First-principles data

Na2Se5 (space group C2/m) / GGA-PBEsol (remark: without LO-TO splitting) / top optical phonon 234 cm⁻¹
cubic Te (space group Pm-3m, #221), at 6 GPa / r²SCAN / density of states within about 0.2 eV of the Fermi level 0.488 states/eV per atom / mean Fermi velocity 17.25 10⁵ m/s
PtCuGaCd (space group F-43m) / GGA-PBEsol / density of states within about 0.2 eV of the Fermi level 0.297 states/eV per atom / mean Fermi velocity 10.94 10⁵ m/s / elastic constant C11 143.8 GPa / elastic constant C12 149.2 GPa / elastic constant C44 21.76 GPa
trigonal TaZrHfS6 (space group P3m1, #156), on the lattice of HfZrTaSe6 / r2SCAN+D3(BJ) / density of states within about 0.2 eV of the Fermi level 0.304 states/eV per atom
MgGa2SiAs4 (space group Ama2) / DFT-LDA / computed band gap 0.00 eV
monoclinic AlIn5P4Sb2 (space group Cm, #8), +1% uniaxial strain along [010], other dimensions held / r²SCAN / mean distance to the nearest neighbour 2.552 Å / shortest distance from Sb to its first shell of neighbours 2.638 Å / longest distance from Sb to its first shell of neighbours 2.837 Å
orthorhombic GaPd2Ba (space group Pmmn, #59) / r²SCAN / volume 23.7 Å³ per atom
rhombohedral Zn2HgBe2Se5 (space group R3m, #160), +1.5% uniaxial strain along [11-20] / r²SCAN / computed band gap 1.04 eV
tetragonal Sn2InCu4Sb (space group I4/mmm, #139) / HSE / computed band gap 0.00 eV
scheelite-type VLuO4 (space group I4_1/a, #88), +1.6% biaxial strain in the (001) plane / DD-RSH-CAM / computed smallest direct gap 5.513 eV [lab value: unstrained VLuO4 (I41/amd): band gap = 3.76 eV (optical absorption)]
orthorhombic GaSF (space group Amm2, #38) / DFT-LDA / computed smallest direct gap 2.489 eV
trigonal Be2Cu2Ca3P4 (space group P-3m1, #164) / GGA-PBEsol / lowest optical phonon at the zone centre (negative if imaginary) 70.88 cm⁻¹